{"compound": "Y2RuO6", "space_group": "P21/c", "method": "r2SCAN", "largest atomic moment [μB]": 1.01, "magnetisation [T]": 0.00, "lead of parallel spins over the best other order [meV per magnetic atom]": -5}
{"compound": "As3C12F32N12Re", "space_group": "P1", "method": "r2SCAN", "remark": "the magnetic order is undecided", "largest atomic moment [μB]": 0.85, "magnetisation [T]": 0.03, "lead of parallel spins over the best other order [meV per magnetic atom]": 0.0}
{"compound": "NbScSi", "space_group": "P4/nmm", "method": "r2SCAN", "remark": "the magnetic order is undecided", "largest atomic moment [μB]": 0.25, "magnetisation [T]": 0.12, "size of the spin polarisation at Fermi level [%]": 16, "lead of parallel spins over the best other order [meV per magnetic atom]": 3}
{"compound": "AlGdLi2Nb20O32", "space_group": "P1", "method": "r2SCAN", "remark": "the magnetic order is undecided", "largest atomic moment [μB]": 6.82, "magnetisation [T]": 0.11, "lead of parallel spins over the best other order [meV per magnetic atom]": 0.0}
{"compound": "Nb5O16Ru3", "space_group": "P-42_1m", "method": "r2SCAN", "remark": "the magnetic order is undecided", "largest atomic moment [μB]": 0.35, "magnetisation [T]": 0.04, "size of the spin polarisation at Fermi level [%]": 96, "lead of parallel spins over the best other order [meV per magnetic atom]": 1}
{"compound": "rock-salt MnO", "space_group": "Fm-3m", "method": "r2SCAN+U", "largest atomic moment [μB]": 4.25, "magnetisation [T]": 0.00, "lead of parallel spins over the best other order [meV per magnetic atom]": -71, "measured": "ordered moment 4.58 μB (for Mn)"}
{"compound": "Mg8Hg7TcTe16", "space_group": "R3m", "method": "r2SCAN+rVV10", "largest atomic moment [μB]": 3.35, "magnetisation [T]": 0.00, "lead of parallel spins over the best other order [meV per magnetic atom]": -54}
{"compound": "La12MoO24Sn2Sr", "space_group": "P-1", "method": "r2SCAN", "remark": "the magnetic order is undecided", "largest atomic moment [μB]": 2.16, "magnetisation [T]": 0.07, "lead of parallel spins over the best other order [meV per magnetic atom]": 0.0}
{"compound": "CdHf2MnO7", "space_group": "Cmcm", "method": "r2SCAN", "largest atomic moment [μB]": 2.49, "magnetisation [T]": 0.29, "lead of parallel spins over the best other order [meV per magnetic atom]": 1}
{"compound": "Co9Ga8Sb2", "space_group": "P4/mmm", "method": "r2SCAN", "remark": "the magnetic order is undecided", "largest atomic moment [μB]": 0.97, "magnetisation [T]": 0.05, "size of the spin polarisation at Fermi level [%]": 13, "lead of parallel spins over the best other order [meV per magnetic atom]": -35}
{"compound": "Ba2CuO6Ru", "space_group": "P6_3/mmc", "method": "r2SCAN", "largest atomic moment [μB]": 1.28, "magnetisation [T]": 0.00}
{"compound": "Ca5O24Re6", "space_group": "C2", "method": "r2SCAN", "remark": "the magnetic order is undecided", "largest atomic moment [μB]": 0.32, "magnetisation [T]": 0.10, "size of the spin polarisation at Fermi level [%]": 100, "lead of parallel spins over the best other order [meV per magnetic atom]": 0.5}
{"compound": "Hf4OV2", "space_group": "Fd-3m", "method": "r2SCAN", "largest atomic moment [μB]": 1.87, "magnetisation [T]": 0.00, "size of the spin polarisation at Fermi level [%]": 0.00, "lead of parallel spins over the best other order [meV per magnetic atom]": -41}
{"compound": "InMn2O6Ta", "space_group": "R3", "method": "r2SCAN+U", "largest atomic moment [μB]": 4.24, "magnetisation [T]": 0.00, "lead of parallel spins over the best other order [meV per magnetic atom]": -12.8}
{"compound": "AlTi", "space_group": "C2/m", "method": "r2SCAN", "largest atomic moment [μB]": 0.62, "magnetisation [T]": 0.00, "size of the spin polarisation at Fermi level [%]": 0.00}
{"compound": "3R-Se2Ta", "method": "r2SCAN+D4", "largest atomic moment [μB]": 0.40, "magnetisation [T]": 0.00, "lead of parallel spins over the best other order [meV per magnetic atom]": -29}
{"compound": "Li2NiO2", "space_group": "R-3m", "method": "r2SCAN+U+rVV10", "remark": "the magnetic order is undecided", "largest atomic moment [μB]": 1.69, "magnetisation [T]": 0.11, "lead of parallel spins over the best other order [meV per magnetic atom]": -1}
{"compound": "Bi25Li2Mg24Na26Rh", "space_group": "P2", "method": "r2SCAN+rVV10", "remark": "the magnetic order is undecided", "largest atomic moment [μB]": 0.77, "magnetisation [T]": 0.01, "size of the spin polarisation at Fermi level [%]": 0.00, "lead of parallel spins over the best other order [meV per magnetic atom]": 0.0}
{"compound": "Ti15Ga5Sn4", "space_group": "Ima2", "method": "r2SCAN", "remark": "the magnetic order is undecided", "largest atomic moment [μB]": 0.72, "magnetisation [T]": 0.00, "size of the spin polarisation at Fermi level [%]": 0.00, "lead of parallel spins over the best other order [meV per magnetic atom]": -4}
{"compound": "MnNiGe", "space_group": "P-62m", "method": "r2SCAN", "largest atomic moment [μB]": 3.63, "magnetisation [T]": 1.03, "size of the spin polarisation at Fermi level [%]": 12, "lead of parallel spins over the best other order [meV per magnetic atom]": 7}
{"compound": "Ba4Ru3O10", "space_group": "Cmce", "method": "r2SCAN", "largest atomic moment [μB]": 1.08, "magnetisation [T]": 0.00, "lead of parallel spins over the best other order [meV per magnetic atom]": -25, "measured": "ordered moment 1 μB (for Ru, roughly, the largest, on the Ru at the trimers' ends)"}
{"compound": "Ir2O6Y", "space_group": "C2/m", "method": "r2SCAN", "largest atomic moment [μB]": 0.62, "magnetisation [T]": 0.00, "size of the spin polarisation at Fermi level [%]": 0.00, "lead of parallel spins over the best other order [meV per magnetic atom]": -13.7}
{"compound": "Mn5SiB2", "space_group": "I4/mcm", "method": "r2SCAN", "largest atomic moment [μB]": 2.39, "magnetisation [T]": 1.39, "size of the spin polarisation at Fermi level [%]": 45, "lead of parallel spins over the best other order [meV per magnetic atom]": 56, "measured": "saturation moment per atom 0.7662 μB (polycrystal, 5 K, SQUID magnetometry)"}
{"compound": "B12CeIn9O36Sc2", "space_group": "P3", "method": "r2SCAN", "remark": "the magnetic order is undecided", "largest atomic moment [μB]": 0.96, "magnetisation [T]": 0.02, "lead of parallel spins over the best other order [meV per magnetic atom]": 0.0}
{"compound": "Ba2NiP2Rh", "space_group": "Cmc2_1", "method": "r2SCAN", "remark": "the magnetic order is undecided", "largest atomic moment [μB]": 0.22, "magnetisation [T]": 0.00, "size of the spin polarisation at Fermi level [%]": 0.00, "lead of parallel spins over the best other order [meV per magnetic atom]": -3}
{"compound": "CuF3", "space_group": "Fd-3m", "method": "r2SCAN+U", "largest atomic moment [μB]": 1.21, "magnetisation [T]": 0.00, "lead of parallel spins over the best other order [meV per magnetic atom]": -87}
{"compound": "Ba8BiCa7GdMo7O48Sr8", "space_group": "P1", "method": "r2SCAN", "remark": "the magnetic order is undecided", "largest atomic moment [μB]": 6.83, "magnetisation [T]": 0.07, "lead of parallel spins over the best other order [meV per magnetic atom]": 0.0}
{"compound": "CoHfSi", "space_group": "Pnma", "method": "r2SCAN", "largest atomic moment [μB]": 0.81, "magnetisation [T]": 0.22, "size of the spin polarisation at Fermi level [%]": 16, "lead of parallel spins over the best other order [meV per magnetic atom]": 16}
{"compound": "CuO14Sc2Ti5", "space_group": "P-1", "method": "r2SCAN+U", "remark": "the magnetic order is undecided", "largest atomic moment [μB]": 0.62, "magnetisation [T]": 0.05, "lead of parallel spins over the best other order [meV per magnetic atom]": 0.0}
{"compound": "SiTe31Zn32", "space_group": "P-4m2", "method": "r2SCAN", "remark": "the magnetic order is undecided", "largest atomic moment [μB]": 0.25, "magnetisation [T]": 0.00, "size of the spin polarisation at Fermi level [%]": 0.00, "lead of parallel spins over the best other order [meV per magnetic atom]": -2}
{"compound": "CuNi12TaZn2", "space_group": "I4/mmm", "method": "r2SCAN", "largest atomic moment [μB]": 0.41, "magnetisation [T]": 0.27, "size of the spin polarisation at Fermi level [%]": 60, "lead of parallel spins over the best other order [meV per magnetic atom]": 27}
{"compound": "Al2GdLuO6", "space_group": "Pmn2_1", "method": "r2SCAN", "remark": "the magnetic order is undecided", "largest atomic moment [μB]": 6.85, "magnetisation [T]": 0.80, "lead of parallel spins over the best other order [meV per magnetic atom]": 0.0}